1. AlNbO4 (F-43m): BLYP conduction-band effective mass 2.71 m_e
2. BaPtGa$_{2}$ (R-3m): PBEsol calculated band gap E$_{g}$ 0.00 eV
3. NbVAu$_{8}$ (Cmmm): r²SCAN V/N 17.3 A^3/atom
4. Rh$_{2}$Co$_{3}$Ni (C2/m): PBEsol+SOC density of states within about 0.2 eV of the Fermi energy 1.381 states/eV per atom, largest single-site spin moment (m$_{max}$) 1.813 μB, maximum on-site orbital magnetic moment (absolute value) 0.083 μB
5. Ge$_{3}$SSe$_{5}$ (P3m1): rVV10 density of states within about 0.2 eV of the Fermi energy 0.342 states/eV per atom, modulus of rigidity (Hill average) 15.17 GPa, Young's modulus (Voigt–Reuss–Hill average) 40.03 GPa, elastic constant C$_{11}$ 97.97 GPa, elastic constant C$_{12}$ 42.08 GPa, elastic constant C$_{13}$ 22.15 GPa
6. MgHg2ZnTe4 (R3m): PET-OMAD-S (machine-learned potential) frequency of the lowest Γ-point optical mode (negative values denote imaginary frequencies) 13.47 cm^-1, isotropic average of the lattice thermal conductivity tensor at room temperature 0.707 W m⁻¹ K⁻¹, κ$_{lat}$ ⊥ c at room temperature 0.898 W m⁻¹ K⁻¹, c-axis phonon thermal conductivity κ$_{ph}$ at room temperature 0.324 W m⁻¹ K⁻¹, average κ$_{L}$ at room temperature (isotopically pure) 0.713 W m⁻¹ K⁻¹
7. keutschite (AgCu$_{2}$AsS$_{4}$): rev-vdW-DF2 (remark: without LO-TO splitting) maximum zone-center phonon frequency (no LO-TO splitting) 311 cm^-1
8. V$_{5}$Pd (Cmmm), P = 3 GPa: r²SCAN longest Pd–neighbour distance in the first coordination sphere 2.985 Å, ΔV/V -1.438 %
9. InAl$_{2}$P$_{2}$Sb (Cm): HSE06 calculated smallest direct gap 1.729 eV
10. BaZnGe (P-6m2): PBEsol elastic constant C$_{13}$ 20.54 GPa, elastic constant C$_{33}$ 77.46 GPa, elastic constant C$_{44}$ 27.36 GPa, free-carrier plasma energy averaged over all directions 1.524 eV, Drude plasma frequency for light polarized in the basal plane 1.729 eV, bare c-axis plasma frequency ω$_{p}$,c 0.992 eV
11. ordered YSb$_{0.2}$As$_{0.8}$ (Immm): AM05 density of states within about 0.2 eV of the Fermi energy 0.130 states/eV per atom
12. Ca$_{2}$PdAu (Fm-3m): AM05 V/N 22.1 A^3/atom
13. SbB3N4 (P-4m2): PET-OMat-S (machine-learned potential) elastic constant C$_{11}$ 521.9 GPa, elastic constant C$_{12}$ 118.8 GPa, elastic constant C$_{13}$ 105.4 GPa, elastic constant C$_{33}$ 337.7 GPa, elastic constant C$_{44}$ -150.3 GPa
14. LiCu$_{3}$TiTe$_{4}$ (P-43m): PET-MAD-S 1.6 (machine-learned potential) V/N 25.1 A^3/atom
15. RbAgC$_{2}$ (P4/mmm), cell parameters taken from KAgC$_{2}$: PBEsol frequency of the lowest Γ-point optical mode (negative values denote imaginary frequencies) 38.89 cm^-1, average ε$_{∞}$ 3.661, orientationally averaged refractive index in the long-wavelength limit 1.913, optical anisotropy Δn (n$_{e}$ − n$_{o}$) 0.513
16. AcKSe$_{2}$ (R-3m), (0001) biaxial strain, ε = -3%: HSE06+BSE binding energy E$_{b}$ of the lowest-energy direct exciton 0.460 eV, optical gap (lowest bright exciton) 2.916 eV, refractive index at λ = 589 nm from the Bethe–Salpeter equation 2.538
17. Heusler LuAu$_{2}$In: r²SCAN V/N 20.2 A^3/atom; vs experimental value: volume = 19.84 Å³/atom (diffraction)
18. ordered Sc$_{0.4}$In$_{0.4}$Al$_{0.2}$N (R3m): vdW-DF-cx V/N 11.4 A^3/atom
19. In$_{5}$AlP$_{6}$ (P3m1): HSE06 conduction-band effective mass 0.11 m_e
20. Zn$_{3}$S$_{2}$Se (Cmc2$_{1}$): r²SCAN (remark: without LO-TO splitting) maximum zone-center phonon frequency (no LO-TO splitting) 325 cm^-1
21. Mn$_{2}$SnS$_{4}$ (Cmmm), under +0.75% shear between [010] and [100]: rev-vdW-DF2+SOC largest single-site spin moment (m$_{max}$) 4.161 μB, maximum on-site orbital magnetic moment (absolute value) 0.007 μB
22. defect chalcopyrite zinc aluminum selenide: PBEsol energy per atom referenced to the P-42m structure -6.60 meV/atom
23. LuCo$_{2}$Ge$_{2}$ (I4/mmm), uniaxially strained by +3% along [001], zero transverse strain: LDA density of states within about 0.2 eV of the Fermi energy 0.546 states/eV per atom, strain energy per atom 9.112 meV/atom, uniaxial stress σ (positive in tension) 6.769 GPa
24. AgBiSnS$_{4}$ (Imma): r²SCAN (remark: without LO-TO splitting) maximum zone-center phonon frequency (no LO-TO splitting) 311 cm^-1
25. PdB3 (P-6m2): PBEsol product of resistivity and electron mean free path in the ab plane 11.78 10⁻¹⁶ Ω m², ρλ product along [001] 5.770 10⁻¹⁶ Ω m²
26. SrNiF6 (R-3m), -4.5% biaxial strain in the (11-20) plane: r²SCAN (remark: without LO-TO splitting) maximum zone-center phonon frequency (no LO-TO splitting) 674 cm^-1
27. VSn$_{3}$ (I4/mmm): HSE06 frequency of the lowest Γ-point optical mode (negative values denote imaginary frequencies) 72.48 cm^-1
28. scheelite-type yttrium vanadate: PBEsol (remark: without LO-TO splitting) maximum zone-center phonon frequency (no LO-TO splitting) 832 cm^-1; vs experimental value: highest zone-centre phonon = 828 cm⁻¹ (Raman scattering)
29. Mg$_{2}$ZnPb$_{3}$Se$_{3}$Te$_{3}$ (P31m): r²SCAN m$_{h}$* (harmonic average over directions) 0.512 m_e
30. ordered Sr$_{0.25}$Ca$_{0.75}$O (Pm-3m), (001) biaxial strain, ε = +1%: PBEsol V/N 14.8 A^3/atom
31. Ta$_{2}$Ti$_{2}$CN$_{3}$ (P3m1): LDA calculated band gap E$_{g}$ 0.00 eV
32. Cd2Hg3S5 (R3m): r²SCAN V/N 25.8 A^3/atom